Computed values

Compound	Symmetry	System	Theory	Remark	Result	lab value
B1 ZrN	-	+4.5% [001]/[110] shear strain	optPBE-vdW	-	lowest q = 0 optical phonon frequency ν_opt (minus sign if imaginary) 470.0 cm-1	-
rhombohedral YInSSe	R3m, #160	-	MACE-MPA-0 (machine-learned potential)	-	bulk modulus B0 21 GPa	-
KAlSbH	R3m	-2% biaxial strain in the (0001) plane	M06-2X	-	computed bandgap energy 3.9 eV	-
monoclinic BiAlPAs	Cc, #9	-	rVV10	-	atomic volume 26 Å^3/atom	-
orthorhombic Ga₂Se₃	-	-	PET-OMAD-S (machine-learned potential)	-	lowest q = 0 optical phonon frequency ν_opt (minus sign if imaginary) -39.19 cm-1	-
β-BeO	-	biaxial ε∥ = +3%, (110) plane	Tersoff (force field)	-	atomic volume 8 Å^3/atom	unstrained BeO (P42/mnm): volume 6.97 Å³/atom (diffraction)
tetragonal AuBSe₂	I-42d, #122	-	DFT-LDA	doubtful	hole eff. mass (directional harmonic avg.) 0.519 m_0	-
cubic Co₄N	Pm-3m, #221	-	WC	-	density of electronic states g(E) within roughly 0.2 eV on either side of the Fermi level 1.358 states/eV per atom; near-EF spin polarization -79.83 %; maximum local spin moment 1.912 μB	Co4N (Pm-3m): ordered moment 1.48 μB (film, for Co, 300 K, XMCD)
Ba2ReH7	Cm	-	WC	-	hole eff. mass (directional harmonic avg.) 3.001 m_0	-
tetragonal VPt	P4/mmm, #123	uniaxial [001] strain of +2%, laterally clamped	HSE06 hybrid DFT	-	density of electronic states g(E) within roughly 0.2 eV on either side of the Fermi level 0.427 states/eV per atom; average electron speed at the Fermi level 6.995 10⁵ m/s; strain energy 7.422 meV atom⁻¹; σ (uniaxial, tension positive) 8.920 GPa	-
trigonal Pb₂SiC₃	P3m1, #156	-	DFT (PBEsol)	-	formation energy from the elements 1.2 eV per atom	-
monoclinic V₃C₂N	C2/m, #12	-	HSE06 hybrid DFT	-	computed bandgap energy 0.0 eV	-
orthorhombic CdTiRuIr	Imm2, #44	-	DFT (PBEsol)	-	computed bandgap energy 0.0 eV	-
cubic Nb₄Rh₄SbAs₃	P-43m, #215	-	r2SCAN meta-GGA	doubtful: two programs disagree under PBEsol	density of electronic states g(E) within roughly 0.4 eV on either side of the Fermi level 0.915 states/eV per atom	-
ZnMg3SeS3	Pmm2	-	r2SCAN meta-GGA	-	atomic volume 23 Å^3/atom	-
tetragonal BaNiSnGe₂	I4mm, #107	-	HSE06 hybrid DFT	without LO-TO splitting	top zone-centre optical mode 197 cm-1	-
Ga3BNP3	Cm	-	HSE06 hybrid DFT	-	computed bandgap energy 0.3 eV	-
tetragonal Zn₂GeSiN₄	I-42m, #121	ε_[001] = -2%, uniaxial	DFT (PBEsol)	-	lowest q = 0 optical phonon frequency ν_opt (minus sign if imaginary) 183.4 cm-1	-
cubic TiNiPtAl	F-43m, #216	-	r2SCAN meta-GGA	-	formation energy from the elements -0.8 eV per atom	-
orthorhombic PbSnTe₂	Pmmn, #59	-	DFT (PBEsol)	-	atomic volume 32 Å^3/atom	-
orthorhombic TiNiB	Cmcm, #63	-	PET-OMat-S (machine-learned potential)	without LO-TO splitting	top zone-centre optical mode 868 cm-1	-
monoclinic MgB₂SeS₃	Cm, #8	(100) biaxial strain, ε∥ = +2.25%, ε⊥ = 0	DD-r²SCANH	-	computed bandgap energy 3.4 eV	-
SbP3O4F4	P1	on the lattice of SbAs3O4F4	RS-DDH	-	computed minimum vertical band gap 6.144 eV	-
hexagonal NiNbP₂	P6₃/mmc, #194	-	r2SCAN meta-GGA	-	theoretical density 6.321 g/cm^3; mean NN distance 2.357 angstrom; unit-cell edge length a 3.375 angstrom; cell length c 11.38 angstrom; mean distance between the niobium site and the 8 closest atoms 2.616 angstrom	NiNbP2 (orthorhombic, Pnma): density 6.25 g/cm³ (directly measured density)
rhombohedral BaIr	R-3m, #166	-	r2SCAN meta-GGA	doubtful: the run may have ended in a false, metastable or unconverged electronic or spin state	cell length c 26.35 angstrom; theoretical density 7.457 g/cm^3	-
CoCu2Sn2	P-6m2	-	PET-OMat-S (machine-learned potential)	-	formation energy from the elements -0.1 eV per atom	-
MgCuInSn	P3m1	-	DFT (PBEsol)	-	intrinsic resistivity at 300 K 13 micro-ohm cm	-
rhombohedral Ba₂LaTaO₆	R-3, #148	biaxial ε∥ = -2.4%, (10-10) plane	HSE06 hybrid DFT	-	atomic volume 16 Å^3/atom	-
monoclinic GaAl₃N₄	C2/m, #12	(001) biaxial strain, ε∥ = -1.5%, ε⊥ = 0	PBEsol+D3(BJ)	-	computed bandgap energy 3.2 eV	Al0.75Ga0.25N (alloy, wurtzite, P63mc): band gap 5.25 eV (film, 300 K, deep-UV photoluminescence)
trigonal Na₆OSe₂	P-3m1, #164	at the lattice parameters of Na₆OTe₂	r²SCAN+D4	without LO-TO splitting	top zone-centre optical mode 356 cm-1	-
monoclinic Ta₂Se₃	P2₁/m, #11	-	r²SCAN+SOC	-	atomic volume 20 Å^3/atom	-
tetragonal SrGe₃Si	I4mm, #107	-	BLYP	-	density of electronic states g(E) within roughly 0.2 eV on either side of the Fermi level 0.457 states/eV per atom	-